Simulation summary

ordered Mg0.2Cd0.8O (P6_3mc) by SevenNet-l3i5 (machine-learned potential) => formation energy per atom -1.30 eV atom⁻¹
defect chalcopyrite CdAl2S4 (I-4) by PBE => total (electronic + ionic) dielectric constant 8.2
MnCoOS (Cm), +1% uniaxial strain along [010] by PBE => distance from manganese to the furthest atom in its first coordination sphere 2.113 angstrom, ⟨ε⊥⟩ -0.233 %
Ruddlesden-Popper Sr2SnO4 (I4/mmm), +2.4% biaxial strain in the (100) plane by rigid-ion Morse (force field) => strain energy Es 11.93 meV atom⁻¹, mean biaxial stress (tension positive) 5.037 GPa
ReSeTe, atomically thin sheet by PET-OMAD-S (machine-learned potential) => lowest q = 0 optical phonon frequency ν_opt (minus sign if imaginary) 115.8 1/cm
HfZr2TiO8 (I-42m), +0.8% uniaxial strain along [001] by PET-MAD-S 1.6 (machine-learned potential) => cell volume per atom 11.1 Å³ per atom
NiO, atomically thin sheet by HSE06 => total magnetic moment per atom 0.72 μB per atom
ordered InP0.5As0.5 (P-4m2), +0.75% uniaxial strain along [001] by LDA => lowest q = 0 optical phonon frequency ν_opt (minus sign if imaginary) 57.33 1/cm
MoReC2Se2 (P2/m) by r2SCAN (remark: doubtful: it includes the strain energy of another functional's geometry) => formation energy per atom 0.64 eV atom⁻¹
NbMo3S8 (Imm2), +2.4% biaxial strain in the (010) plane by GFN1-xTB (tight binding) => cell volume per atom 18.0 Å³ per atom
WMoS2Se2 (P-6m2) by PBE+D3(BJ) => CBM effective mass 0.64 m_0
Zr2SiGeO8 (Pmmm), -1.5% biaxial strain in the (010) plane by PET-MAD-S 1.6+D3(BJ) (machine-learned potential) => cell volume per atom 10.5 Å³ per atom
ScYAl4N6 (Cm) by PBE => direction-averaged hole mass mh (harmonic mean) 1.490 m_0
Na5AgF6 (P2/m), +2.4% uniaxial strain along [100], other dimensions held by LDA => CBM effective mass 0.68 m_0
CdSn2CuO4 (Imm2) by PBE => cell volume per atom 18.3 Å³ per atom
SnWO5 (Pmn2_1), at 6 GPa by PBE0@PBE => calculated band gap Eg 3.18 eV
Sc2GeHfO6 (R-3), at 3 GPa by rSCAN => direction-averaged hole mass mh (harmonic mean) 1.225 m_0
Sr3PbF8 (Pm-3m) by SevenNet-0 (machine-learned potential) (remark: without LO-TO splitting) => ω_max(Γ) 332 1/cm
Cu2AuBi (F-43m) by PBE (remark: without LO-TO splitting) => ω_max(Γ) 88 1/cm
InPS4 (I-4), +1% biaxial strain in the (001) plane by PBE => calculated smallest direct gap 2.468 eV; vs observed: unstrained InPS4 (I-4): band gap = 3.44 eV
Heusler MnCo2Si (Fm-3m), at 7.5 GPa by PBE => calculated band gap Eg 0.00 eV; vs observed: MnCo2Si (full-Heusler, Fm-3m) at ambient pressure: band gap = 0 eV (metallic, no gap)
MnNi6Al (P4/mmm) by PBE => mass density 7.956 g/cm3, mean nearest-neighbor separation 2.517 angstrom, lattice constant a 3.574 angstrom, lattice parameter c 7.094 angstrom, mean bond length between the Mn site and its 12 nearest neighbours 2.520 angstrom
monoclinic AlNbO4, +3.6% shear strain between [001] and [010] by PBEsol => mean nearest-neighbor separation 1.859 angstrom, shortest Al–neighbor distance in the first coordination shell 1.854 angstrom, distance from aluminum to the furthest atom in its first coordination sphere 1.978 angstrom
NaLiHg (P-6m2) by SevenNet-0 (machine-learned potential) => formation energy per atom -0.19 eV atom⁻¹
GeSiCSn (Cm), +1.5% biaxial strain in the (001) plane by r2SCAN => lattice constant a 13.70 angstrom, cell length b 3.171 angstrom, lattice parameter c 7.125 angstrom, mass density 5.135 g/cm3, mean nearest-neighbor separation 2.094 angstrom, shortest C–neighbor distance in the first coordination shell 1.801 angstrom
AlB2P2As (P3m1), +1% biaxial strain in the (10-10) plane by r2SCAN => density of electronic states g(E) within roughly 0.2 eV on either side of the Fermi level 0.100 states/eV per atom, strain energy Es 2.693 meV atom⁻¹, mean biaxial stress (tension positive) 2.760 GPa
NbMoS4 (P-6m2), +0.5% uniaxial strain along [11-20] by PBE+D3(BJ) => lattice constant a 3.224 angstrom, lattice parameter c 11.94 angstrom, mass density 4.882 g/cm3, mean nearest-neighbor separation 2.430 angstrom, shortest Mo–neighbor distance in the first coordination shell 2.412 angstrom, distance from molybdenum to the furthest atom in its first coordination sphere 2.417 angstrom
InGa3Al2P6 (P3m1) by MACE-MPA-0 (machine-learned potential) => elastic stiffness coefficient c44 35.07 GPa, isotropic Poisson ratio (VRH) 0.289, Vickers hardness (empirical model) 6.049 GPa, vL (polycrystal) 6.141 km/s, transverse elastic wave velocity in the polycrystal 3.343 km/s, Debye temperature from elastic constants 397.7 K
WNbSi4 (Cmme) by PET-OMAD-S (machine-learned potential) => cell volume per atom 13.9 Å³ per atom
IrNiGe2 (Pmc2_1) by r2SCAN => density of electronic states g(E) within roughly 0.2 eV on either side of the Fermi level 0.278 states/eV per atom
CuAlTe2, atomically thin sheet, +6% uniaxial strain in its plane, at right angles to a shortest lattice vector, other dimensions held by GLLB-SC => CBM effective mass 0.21 m_0
LiAgF2 (R-3m), -3% uniaxial strain along [1-100], other dimensions held by PBEsol => calculated smallest direct gap 2.929 eV